When CaGaP [Pnma] is calculated with DFT (r2SCAN), the G is 37 GPa and the modulus of elasticity is 91 GPa.

We ran DFT (r2SCAN) on NbVC [P3m1, No. 156] and found that its G is 81 GPa and its modulus of elasticity is 217 GPa.

When PrPdSb [P6₃/mmc, No. 194] is calculated with DFT (PBEsol), the G is 37 GPa and the modulus of elasticity is 98 GPa.

When Y₃₁NbAg₃₂ [Im3̄m, No. 229] is calculated with DFT (r2SCAN), the G is 29 GPa and the modulus of elasticity is 76 GPa.

When Na2Ti6O13 [C2/m] is calculated with DFT (r2SCAN), the G is 39 GPa and the modulus of elasticity is 106 GPa.

We ran DFT (r2SCAN) on Ti₃Nb₂C₅ [C2/m, No. 12] and found that its G is 211 GPa and its modulus of elasticity is 506 GPa.

In experiments on EuTiO3 (Pm-3m), the Young's modulus is 280 GPa (from the resonant ultrasound elastic moduli of Li et al.). We ran r²SCAN+rVV10 on cubic europium titanate and found that its G is 117 GPa and its modulus of elasticity is 294 GPa.

Experiment gives Fe2O3 (hematite, R-3c) a shear modulus of 92.8 GPa (298 K) and a Young's modulus of 275 GPa. We ran DFT (r2SCAN) on Fe2O3 [Ia-3] and found that its G is 77 GPa and its modulus of elasticity is 204 GPa.

When Sr₂Eu₂In₂N [I4₁/amd, No. 141] is calculated with r²SCAN+rVV10, the G is 30 GPa and the modulus of elasticity is 72 GPa.

When LaBi₃Te₆ [P2₁/m, No. 11] is calculated with DFT (r2SCAN), the G is 13 GPa and the modulus of elasticity is 33 GPa.

When Zr₃BeO [Cmcm, No. 63] is calculated with DFT (r2SCAN), the G is 80 GPa and the modulus of elasticity is 201 GPa.

We ran DFT (r2SCAN) on rubidium cadmium bromide [Pnma, No. 62] and found that its G is 9 GPa and its modulus of elasticity is 23 GPa.

We ran r²SCAN+rVV10 on NaZn₂InTe₄ [I4̄2m, No. 121] and found that its G is 11 GPa and its modulus of elasticity is 29 GPa.

When ordered In₀.₅Ga₀.₅Te [I4/mcm, No. 140] is calculated with DFT (PBEsol), the G is 18 GPa and the modulus of elasticity is 45 GPa.

We ran DFT (r2SCAN) on half-Heusler MgPtSb [F-43m] and found that its G is 38 GPa and its modulus of elasticity is 102 GPa.

We ran DFT (r2SCAN) on BaAu [Pnma, No. 62] and found that its G is 13 GPa and its modulus of elasticity is 34 GPa.